Calculated properties

tetragonal Al₅GaN₆ [P4/mmm]; PET-OMAD-S (machine-learned potential); formation energy -1.18 eV per atom
monoclinic In₂GaAlN₄ [Pm]; PET-OMAD-S (machine-learned potential); formation energy -0.50 eV per atom
hexagonal Eu₈CoGa₃ [P6₃mc]; PBE+U; formation energy -0.15 eV per atom
zinc-blende CdS; PET-MAD-S 1.6 (machine-learned potential); formation energy -0.83 eV per atom [measured: formation enthalpy -147.6 kJ/mol (powder, 298 K, oxide melt drop solution calorimetry)]
rhombohedral Sn₆GePb₉ [R3m]; PET-MAD-S 1.6 (machine-learned potential); formation energy 0.14 eV per atom
Ga2AlAs3 [C2221]; SevenNet-0 (machine-learned potential); formation energy -0.40 eV per atom
rhombohedral Cd₆Se₅Te [R3]; DFT (PBE) (remark: doubtful: it includes the strain energy of another functional's geometry); formation energy -0.58 eV per atom
rhombohedral BiSb₃SeTe₅ [R3m]; RPBE+D3 (remark: doubtful: it includes the strain energy of another functional's geometry); formation energy -0.17 eV per atom
trigonal TaMoS₂Se₂ [P3m1]; PET-MAD-S 1.6 (machine-learned potential) (remark: doubtful: it includes the strain energy of another functional's geometry); formation energy -0.94 eV per atom
trigonal CoNi₂Ru [P3m1]; DFT (PBEsol); formation energy 0.12 eV per atom
tetragonal Hf₂ZrSnO₈ [P4̄2m]; DFT (PBEsol) (remark: doubtful: it includes the strain energy of another functional's geometry); formation energy -3.06 eV per atom
trigonal PbSi₂C₃ [P3m1]; MACE-MPA-0 (machine-learned potential); formation energy 0.45 eV per atom